compound	space group	system	expt.	theory	result
Mo3Ru2Ni	P-6m2, hexagonal	-	-	vdW-DF-cx	density of states within about 0.2 eV of the Fermi level 0.869 states/eV per atom
CaF2-type NiSi2	-	(111) biaxial strain, ε = +3.6%	unstrained NiSi2 (Fm-3m): plasma energy 4.6 eV (Drude fit to optical constants); unstrained NiSi2 (Fm-3m): plasma energy 4.6 eV	r2SCAN+rVV10	density of states within about 0.2 eV of the Fermi level 0.300 states/eV per atom; mean Fermi velocity 6.542 10⁵ m/s; Drude plasma energy (mean over directions) 5.575 eV; Drude plasma energy (in the basal plane) 5.754 eV; Drude plasma energy (along c) 5.199 eV; resistivity times mean free path, ρλ (mean over directions) 12.82 10⁻¹⁶ Ω m²
ScInAuAl	Pmmm	-	-	LDA	density of states within about 0.2 eV of the Fermi level 0.456 states/eV per atom
SrIrCuZn	R3m, rhombohedral	uniaxial [1-100] strain of -1%	-	r²SCAN	density of states within about 0.2 eV of the Fermi level 0.424 states/eV per atom; mean Fermi velocity 5.065 10⁵ m/s; energy relative to the unstrained cell 0.890 meV/atom; uniaxial stress, positive in tension -1.366 GPa